First-principles data

formula, symmetry, system, functional, remark, result, observed
ordered Zr₀.₅Ti₀.₅N, #141, "neutral titanium antisite on the zirconium site, 32-atom cell", HSE06, -, density of states within about 0.4 eV of the Fermi level 0.354 states/eV per atom, -
Ba₂MgRuO₆, #225, "manganese-for-ruthenium substitution, 1 in 4", PBEsol, not the ground state, density of states within about 0.4 eV of the Fermi level 0.446 states/eV per atom; spin polarisation near the Fermi level 50.53 %; net spin moment of the cell 6.669 μB; largest spin moment on one atom 1.850 μB, -
HfPt₂Cu, -, "slab model of the (100) surface, about 8 Å thick ({110} on the underlying tetragonal axes), with Zn for the outermost Cu", PBEsol, -, density of states within about 0.2 eV of the Fermi level 0.798 states/eV per atom, -
PdPtSb₂, #164, "neutral palladium antisite on the antimony site, 36-atom cell, from the pure elements", r²SCAN+SOC, doubtful: it includes the strain energy of another functional's geometry, formation energy 0.88 eV, -
BaIrGe, P4/nmm, "(100) surface, 10.5 Å film", r²SCAN, -, density of states within about 0.2 eV of the Fermi level 0.569 states/eV per atom, -
Cs₂CaCdI₆, #164, -, HSE06, -, volume 46.4 Å³ per atom, -
Sr₂Rh₃Sb₄, #69, -, vdW-DF3-opt2, -, density of states within about 0.2 eV of the Fermi level 0.604 states/eV per atom, -
LaSn₂Sb, #123, "germanium-for-antimony substitution, 1 in 8", r²SCAN+D3(BJ), -, substitution energy 0.51 eV, -
HfAuAg, -, "(110) film, about 8 Å thick, with Cu for the outermost Ag", HISS, -, density of states within about 0.2 eV of the Fermi level 0.376 states/eV per atom, -
ordered Cd₀.₅Zn₀.₅I₂, #115, "neutral zinc vacancy, 24-atom cell, from the pure elements", r²SCAN+D3(BJ), -, formation energy 3.22 eV, -
Mg₃Y₃IrPt₂(101̄0) slab, #189, 12.6 Å film, HISS, -, work function 3.05 eV, -
Fe₂ZrO₅, #63, "neutral oxygen self-interstitial, 48-atom cell", HSE06, -, theoretical widest gap near the Fermi level 3.386 eV; theoretical gap between filled and empty levels 3.386 eV; net spin moment of the cell 0.000 μB; largest spin moment on one atom 4.134 μB, -
Ba2SeTe, Pmmn, "(010) surface, 13.5 Å film", r²SCAN, -, surface energy 0.30 J/m², -
Hf₂CN₄(112̄0) slab, #164, 5.3 Å film, mTASK, -, ionization energy 4.59 eV, -
ordered In₀.₂Al₀.₈N, #44, -, DD-r²SCANH, -, theoretical widest gap near the Fermi level 4.205 eV; theoretical gap between filled and empty levels 4.205 eV, "In0.2Al0.8N (alloy, P63mc): band gap = 4.24 eV (film, along c, 300 K, spectroscopic ellipsometry)"
Ca₂PdPtAu₂Al₄, #38, -, PET-MAD-S 1.6 (machine-learned potential), -, volume 19.6 Å³ per atom, -